First-principles data

Q: What does HSE06 give for the (110) surface of Sc5Au4In in P4/mmm (9.5 Å film)?
A: The computed band gap is 0.00 eV.

Q: What does PET-OMat-S (machine-learned potential) give for Cu4CaCdSi2Te8 in Amm2?
A: The bulk modulus is 45 GPa.

Task: estimate the r2SCAN result for a titanium substitutional on cobalt (Ti_Co) in Heusler MnCo₂Si in Fm3̄m (1 of 16 replaced).
Answer: substitution energy 1.04 eV

Task: estimate the PET-OMat-S (machine-learned potential) result for InAlSe₃ in Cc.
Answer: volume 28.5 Å³ per atom

Q: What does HSEsol give for SrSnO₃ in Imma?
A: The computed widest band gap in the vicinity of the Fermi level is 3.382 eV and the computed energy gap between occupied and unoccupied states is 3.382 eV.
In the lab, SrSnO3 (Pnma) shows a band gap of 3.93 eV.

Task: estimate the r2SCAN result for a neutral Pd vacancy (site 3 of 3) in Pd5CuIn2 in Pbam (32-atom cell).
Answer: average nearest-neighbor outward relaxation at the defect site -0.034 Å and displacement d_max of the most displaced host atom 0.108 Å

Q: What does vdW-DF-cx give for a neutral vacant silicon site (Vac_Si) (4-fold site) in Ca₂TaIr₄Si₃ in P4̄m2 (calculated in a cell of 30 atoms)?
A: The average DOS within approximately ±0.4 eV of the Fermi level is 0.450 states/eV per atom.

Task: estimate the r2SCAN result for a (001)-oriented surface of AuAg₂Sn₄ in C2/m (film thickness 5.5 Å).
Answer: avg. NN distance rNN 2.819 Å, film thickness (nucleus to nucleus) 3.696 Å and minimum nearest-neighbour distance 2.813 Å

Q: What does HSE06 give for a (110)-oriented surface of Hf₂Pd₃Ag in P4mm (film thickness 7.3 Å)?
A: The computed band gap is 0.00 eV.

Task: estimate the r2SCAN result for CoAuAgSn₂ in P3m1.
Answer: ΔEf 0.16 eV per atom

Task: estimate the r2SCAN result for a neutral vacant hafnium site (Vac_Hf) in half-Heusler HfRhAs in F4̄3m (24-atom supercell, elemental reference states).
Answer: energy of formation 4.65 eV

Task: estimate the r2SCAN result for a (101̄0)-oriented surface of ordered Si₀.₅Sn₀.₅ in P3̄m1 (14.7 Å film with H-terminated surfaces).
Answer: E_vac − E_CBM 3.73 eV

Task: estimate the LDA result for a (001)-oriented surface of MgRhZn in I4/mmm (film thickness 6.8 Å) (remark: doubtful: it includes the strain energy of another functional's geometry).
Answer: surface energy σ 1.02 J/m^2

Task: estimate the MN15 result for neutral chromium on the cobalt site (Cr_Co) in MgCoCrS₄ in Imma (calculated in a cell of 28 atoms).
Answer: computed widest band gap in the vicinity of the Fermi level 2.994 eV, computed energy gap between occupied and unoccupied states 2.994 eV, total spin magnetic moment of the cell 15 μB and maximum spin magnetic moment on a single atom 3.218 μB

Q: What does BLYP give for a (112̄0)-oriented surface of Pb₂CdSeTe₂ in P3m1 (film thickness 10.9 Å)?
A: The valence band maximum below the vacuum level is 4.63 eV.

Task: estimate the HSE12s result for a (100)-oriented surface of HfAu₄Ga in Cmmm (film thickness 4.9 Å).
Answer: average DOS within approximately ±0.2 eV of the Fermi level 0.565 states/eV per atom

Task: estimate the HSE06+D3(BJ) result for ErHCl in R3̄m.
Answer: average DOS within approximately ±0.2 eV of the Fermi level 0.141 states/eV per atom, spin polarization around the Fermi energy 23.39 % and maximum spin magnetic moment on a single atom 2.968 μB

Task: estimate the SG4 result for MgLaAg in P6̄2m.
Answer: average DOS within approximately ±0.4 eV of the Fermi level 0.964 states/eV per atom

Task: estimate the PBEsol result for Zn₂SiO₄ in I4̄2m.
Answer: volume 12.3 Å³ per atom
As measured, Zn2SiO4 (R-3) has a volume of 12.42 Å³/atom (diffraction).

Task: estimate the HSE06 result for a neutral In-on-Ni antisite (site 1 of 2) in Ni6InSn in P-6m2 (24-atom cell).
Answer: average DOS within approximately ±0.4 eV of the Fermi level 0.378 states/eV per atom

Q: What does PBEsol give for a nickel substitutional on platinum (Ni_Pt) (11-fold site) in Pt₇ZnSi₂ in I4/mmm (1 of 21 replaced) (remark: doubtful: it relaxed to a cell whose proportions differ from the given one's by over 8%)?
A: The substitution energy is 0.35 eV.

Q: What does PBEsol give for CrRh₃ in I4/mmm?
A: The a is 3.741 Å, the c is 7.465 Å, the crystal density is 11.47 g/cm3, the avg. NN distance rNN is 2.642 Å and the minimum nearest-neighbour distance is 2.642 Å.

Q: What does BEEF-vdW give for a (010)-oriented surface of Ba₃MoO₆ in C2/m (film thickness 12.1 Å) (remark: doubtful: it includes the strain energy of another functional's geometry)?
A: The surface energy σ is 0.58 J/m^2.

Q: What does RS-DDH give for a neutral vacant zinc site (Vac_Zn) (site 1 of 2) in Mg₃Zn₄O₇ in Imm2 (calculated in a cell of 28 atoms)?
A: The computed widest band gap in the vicinity of the Fermi level is 1.866 eV, the total spin magnetic moment of the cell is 2 μB and the maximum spin magnetic moment on a single atom is 0.452 μB.